First-principles data

1. Mg3RuC4 [Immm]: MACE-MPA-0 (machine-learned potential) lowest optical phonon frequency at Γ (imaginary shown as negative) -64.85 cm^-1
2. ScGaN₂ [R3̄m]: HSE06 calculated lowest direct bandgap 3.970 eV
3. GeO, two-dimensional crystal: LDA (remark: without LO-TO splitting) highest-frequency Γ mode without LO–TO splitting 583 cm^-1
4. Pb₃ZnS₂Se₂ [I4/mmm]: LDA (remark: doubtful: the gap is so narrow that the bands may be inverted) directionally averaged hole effective mass (harmonic mean) 0.152 m₀
5. ZrGeTe₄ [Cmc2₁]: PBE directionally averaged hole effective mass (harmonic mean) 0.432 m₀
6. MgZn7O8 [Pm], +1.6% uniaxial strain along [010]: PBE volume per atom 12.4 Å³/atom
7. Er₂CoO₄ [Cmce]: PBE+U E_form -3.10 eV atom⁻¹
8. H₄Pb₂CuO₄Cl₂ [P4mm]: CHGNet 0.3.0 (machine-learned potential) volume per atom 15.2 Å³/atom; vs experiment: volume = 14.63 Å³/atom (diffraction)
9. LaYAl₂O₆ [R32]: PBE volume per atom 10.8 Å³/atom
10. SnSi3 [P3m1]: PBEsol lowest optical phonon frequency at Γ (imaginary shown as negative) 64.82 cm^-1
11. PbO [Pmn2₁], +0.8% equibiaxial strain in (010): LDA (remark: doubtful; without LO-TO splitting) highest-frequency Γ mode without LO–TO splitting 413 cm^-1
12. NaLiS₂ [P6₃/mmc], +0.8% uniaxial strain parallel to [11̄00]: PBE directionally averaged hole effective mass (harmonic mean) 0.737 m₀
13. Al₃N₂Sb [P3m1]: PBE calculated electronic band gap 0.00 eV
14. A15 Nb₃Al [Pm3̄n], +0.5% equibiaxial strain in (110): PBEsol calculated electronic band gap 0.00 eV; vs experiment: unstrained Nb3Al (Pm-3n): band gap = 0 eV (a metal, no gap)
15. Al₄SbPAs₂ [Pm], -3% equibiaxial strain in (001): HSE06@PBE calculated electronic band gap 0.83 eV
16. CdCl₂ [R3̄m]: r2SCAN+rVV10 shear modulus (VRH average) 11.69 GPa, Young's modulus (Voigt–Reuss–Hill average) 30.14 GPa, elastic constant C11 59.97 GPa, elastic constant C12 23.21 GPa, elastic constant C13 12.33 GPa